Simulation summary

RPBE predicts that silicon diphosphate (Pa-3) (remark: without LO-TO splitting) has a top zone-centre optical mode of 1285 cm^-1. In experiments on it, the highest zone-centre phonon is 1234 cm⁻¹ (cubic, polycrystal, Ag mode, Raman spectroscopy).
DFT (LDA) predicts that CeCu2Si2 (I4/mmm) has a magnetization M of 0.00 Bohr magnetons per atom.
vdW-DF2 predicts that beryllium (P63/mmc) has a G_iso of 157 GPa, an E_iso of 332 GPa, a Poisson's ratio of a randomly oriented polycrystal of 0.0533, a c11 of 309 GPa, a c12 of 24.6 GPa and a c13 of 16.9 GPa. Measurements on Be (P63/mmc) find a shear modulus of 150 GPa (polycrystal), a Young's modulus of 303 GPa (hcp), a Poisson's ratio of 0.05 (293 K), a C11 of 292 GPa (single crystal), a C12 of 26.7 GPa (hcp, single crystal) and a C13 of 14 GPa (hcp, single crystal).
HSE06+D3 predicts that rock-salt strontium monoselenide has a theoretical band gap E_g of 2.97 eV. When SrSe (Fm-3m) is measured, the optical gap is 3.73 eV (NaCl type, 300 K, absorption edge).
HSEsol predicts that rutile magnesium difluoride (P42/mnm) has a static dielectric constant of 5.1. Measurements on it find a static permittivity of 5.5.
an optimally tuned hybrid with spin-orbit coupling predicts that SrBi2O6 (P-31m) (on the r2SCAN structure) has a theoretical band gap E_g of 3.30 eV. Experimentally, it has an optical gap of 2.0 eV (diffuse reflectance).
PBE0 gives monoclinic silver orthovanadate a theoretical smallest direct band-gap energy E_g,dir of 3.37 eV.
optB86b-vdW gives triclinic thallium antimony disulfide a cell parameter a of 6.130 Å, a lattice parameter b of 6.380 Å, a c of 11.826 Å, an interaxial angle alpha of 102.43 degrees, an angle β between lattice vectors a and c of 97.39 degrees and a γ of 104.91 degrees. In experiments on it, a = 6.123, b = 6.293, c = 11.838 Å (on the paper's own axes).
r2SCAN0 gives B6P (R-3m) a theoretical smallest direct band-gap energy E_g,dir of 4.31 eV.
r2SCAN0 gives columbite nickel(II) niobate a spin magnetic moment of Ni of 1.75 μ_B.
B3LYP gives pyrophanite (manganese metatitanate) (R-3) (at the r2SCAN+U geometry) a theoretical band gap E_g of 3.70 eV.
DFT-PBE predicts that α-stannous selenide has a formation energy from the elements of -0.44 eV atom⁻¹. In the lab, it shows a formation enthalpy of -91 kJ/mol.